Formula; Symmetry; Case; expt.; Functional; Remark; Result
Al5PAs4; I-4; -4.5% biaxial strain in the (001) plane; -; GFN1-xTB (tight binding); -; V/N 20.6 Å³ per atom
antiperovskite Li₃OCl; -; +2.25% biaxial strain in the (111) plane; -; DFT (PBEsol); -; "energy relative to the unstrained structure 3.965 meV/atom; mean biaxial stress (tension positive) 2.774 GPa"
ordered Ga₀.₅Al₀.₅As; P3m1; -; -; DFT (PBEsol); -; computed direct gap E_g,dir 0.700 eV
ScAlO₃; Cm; -2.4% uniaxial strain along [100], other dimensions held; -; LAK; -; computed band gap 3.82 eV
KMgNiO₆I; P312; +2.4% biaxial strain in the (0001) plane; -; DFT (PBEsol); -; net magnetization 0.20 Bohr magnetons per atom
TaWC₂; P4/mmm; -; -; r2SCAN meta-GGA; -; "DOS near E_F (about ±0.2 eV) 0.382 states/eV per atom; average v_F 8.796 10⁵ m/s"
Sc₂InN₃; P4/mmm; -; -; DFT (PBEsol); -; "lattice parameter along the a axis 3.197 Å; unit-cell parameter c 13.68 Å; ρ 5.861 g/cm3; average distance from each atom to its closest neighbor 2.234 Å; d_min(N–first shell) 2.185 Å; longest N bond length in the first coordination shell 2.339 Å"
LuCuNiO₄; C2/c; -; -; PBE+U; -; net magnetization 0.00 Bohr magnetons per atom
CaMgF₄; P4/mmm; -1% biaxial strain in the (100) plane; -; DFT (PBE); -; "unit-cell parameter c 5.264 Å; ρ 3.229 g/cm3; average distance from each atom to its closest neighbor 2.234 Å; d_min(Mg–first shell) 2.207 Å; longest Mg bond length in the first coordination shell 2.234 Å; (100) out-of-plane strain 0.979 %"
VTaWC₃; P3m1; -; -; SevenNet-l3i5 (machine-learned potential); -; elastic constant C44 153.1 GPa
L21 Co₂FeAl; -; +1% uniaxial strain along [001]; -; WC; doubtful; "DOS near E_F (about ±0.2 eV) 0.266 states/eV per atom; spin polarization near the Fermi level 65.31 %"
Ca₃CoO₄F; I4/mcm; -; -; PBE+U; -; ΔH_f -2.87 eV per atom
ordered AlP₀.₇₅As₀.₂₅; P-4m2; +2.25% biaxial strain in the (001) plane, other dimensions held; -; AM05; -; computed band gap 1.46 eV
GeBi2S2Te2; R3m; -; -; rVV10; -; "lattice parameter along the a axis 4.203 Å; unit-cell parameter c 39.81 Å; ρ 6.624 g/cm3; average distance from each atom to its closest neighbor 2.893 Å; d_min(Te–first shell) 3.129 Å; longest Te bond length in the first coordination shell 3.210 Å"
MnCd₄S₅; P3m1; -; -; SevenNet-l3i5 (machine-learned potential); -; "elastic constant C44 12.44 GPa; polycrystalline Poisson's ratio ν (Hill average) 0.381; polycrystalline P-wave velocity 4.123 km/s; polycrystalline transverse sound velocity 1.807 km/s; elastic Debye temperature θ_D 206.6 K"
Ta₅Fe₂Co₃C₅; Pmmn; -; -; DFT (PBE); -; V/N 10.4 Å³ per atom
Mo3NbO8; P2/m; -; -; r2SCAN meta-GGA; -; net magnetization 0.58 Bohr magnetons per atom
alpha-AlH₃; -; -2.4% biaxial strain in the (0001) plane, other dimensions held; -; DFT (PBEsol); without LO-TO splitting; highest-frequency Γ mode without LO–TO splitting 1942 cm⁻¹
ZrTa₃Si₂; Pmc2₁; +3% biaxial strain in the (001) plane; -; DFT (PBE); -; "longest Zr bond length in the first coordination shell 3.494 Å; (001) out-of-plane strain -2.320 %"
PbNb₂O₆; R3; +0.5% biaxial strain in the (0001) plane; unstrained PbNb2O6 (R3m): volume 13.62 Å³/atom (diffraction); DFT (PBEsol); -; V/N 13.6 Å³ per atom
BaPbZr2O6; Pmm2; +3% uniaxial strain along [001], other dimensions held; -; MACE-MPA-0 (machine-learned potential); -; "energy relative to the unstrained structure 6.918 meV/atom; uniaxial normal stress (compression negative) 4.210 GPa"
Ba2BiTaO6; P4/mmm; at 4 GPa; -; DFT-LDA; -; DOS near E_F (about ±0.2 eV) 0.112 states/eV per atom
zinc-blende Si₀.₅Ge₀.₅; F-43m; +3.6% biaxial strain in the (110) plane, other dimensions held; -; DFT (PBE); -; "energy relative to the unstrained structure 30.85 meV/atom; mean biaxial stress (tension positive) 5.741 GPa"
ScCu₂InO₄; C2/m; +3% biaxial strain in the (010) plane, other dimensions held; -; DFT (PBEsol); -; average electron effective mass 0.48 m₀